{"compound": "spinel CdCr2S4", "system": "ferromagnetic order", "measured": "CdCr2S4 (Fd-3m): net moment 0.857 μB/atom (at 2 K, by SQUID magnetometry, on a single crystal)", "method": "GGA-PBE", "magnetic moment per atom [μB per atom]": 0.86}
{"compound": "HfTi4Cr2N7", "space_group": "R3m", "method": "GGA-PBEsol", "magnetic moment per atom [μB per atom]": 0.33}
{"compound": "Li2Ni2TeO6", "space_group": "C2/m", "method": "PBE+U", "magnetic moment per atom [μB per atom]": 0.00}
{"compound": "TiTaO4", "space_group": "Pnc2", "system": "at the lattice parameters of ScTaO4", "method": "HSE06", "magnetic moment per atom [μB per atom]": 0.17}
{"compound": "MnB4", "space_group": "Immm", "system": "ferromagnetic order", "method": "GGA-PBEsol", "magnetic moment per atom [μB per atom]": 0.11}
{"compound": "Mn2Co3Pt3", "space_group": "P-4m2", "method": "RPBE", "magnetic moment per atom [μB per atom]": 1.55}
{"compound": "FeMn2Ni", "space_group": "P4/mmm", "method": "LAK", "remark": "not the ground state", "magnetic moment per atom [μB per atom]": 2.52}
{"compound": "VTiO4", "space_group": "Cmmm", "method": "GGA-PBEsol", "magnetic moment per atom [μB per atom]": 0.17}
{"compound": "Fe3TlTe3", "space_group": "P63/m", "method": "r²SCAN", "magnetic moment per atom [μB per atom]": 0.99}
{"compound": "SbFeO2F2", "space_group": "C2/c", "system": "+2% biaxial strain in the (100) plane", "method": "BLYP+U", "magnetic moment per atom [μB per atom]": 0.00}
{"compound": "Ir3Co7", "space_group": "P3m1", "system": "10 GPa", "method": "rev-vdW-DF2", "magnetic moment per atom [μB per atom]": 1.11}
{"compound": "LiMnVF6", "space_group": "P321", "method": "r²SCAN", "magnetic moment per atom [μB per atom]": 0.33}
{"compound": "VTaO4", "space_group": "P-4m2", "method": "r2SCAN0", "magnetic moment per atom [μB per atom]": 0.33}
{"compound": "FeCl2", "space_group": "R-3m", "measured": "saturation moment per atom 1.467 μB (single crystal, in a saturating field, 4.2 K, saturation magnetisation above the metamagnetic transition)", "method": "GGA-PBEsol", "magnetic moment per atom [μB per atom]": 1.33}
{"compound": "CaFe2B2O7", "space_group": "R-3c", "method": "PBE+U", "magnetic moment per atom [μB per atom]": 0.00}
{"compound": "Ni3Al2", "space_group": "P4/mmm", "system": "under biaxial strain of +2.25% in the (001) plane, other dimensions fixed", "method": "GGA-PBEsol", "magnetic moment per atom [μB per atom]": 0.02}
{"compound": "VNiP", "space_group": "F-43m", "system": "[001], [110] shear strain component = +3.6%", "method": "GGA-PBEsol", "magnetic moment per atom [μB per atom]": 0.58}
{"compound": "MgCuNiF6", "space_group": "P-31c", "method": "PBE+U", "magnetic moment per atom [μB per atom]": 0.33}
{"compound": "K4Ni6AuSi2", "space_group": "R-3m", "method": "GGA-PBE", "magnetic moment per atom [μB per atom]": 0.00}
{"compound": "Ba2FeVO6", "space_group": "Pmm2", "system": "biaxially strained by -4.5% in the (100) plane", "method": "HSE06", "magnetic moment per atom [μB per atom]": 0.43}
{"compound": "TiBiFe2O6", "space_group": "R3", "method": "GGA-PBEsol", "magnetic moment per atom [μB per atom]": 0.01}
{"compound": "Sr2TiFeO6", "space_group": "Fm-3m", "system": "uniaxially strained by +1.5% along [110]", "method": "GGA-PBEsol", "remark": "doubtful", "magnetic moment per atom [μB per atom]": 0.20}
{"compound": "CdCu2O3", "space_group": "P3m1", "system": "+1.6% biaxial strain in the (0001) plane, other dimensions held", "method": "GGA-PBEsol", "magnetic moment per atom [μB per atom]": 0.10}
{"compound": "CdBeTiPb2", "space_group": "P4/nmm", "method": "GGA-PBEsol", "remark": "doubtful", "magnetic moment per atom [μB per atom]": 0.03}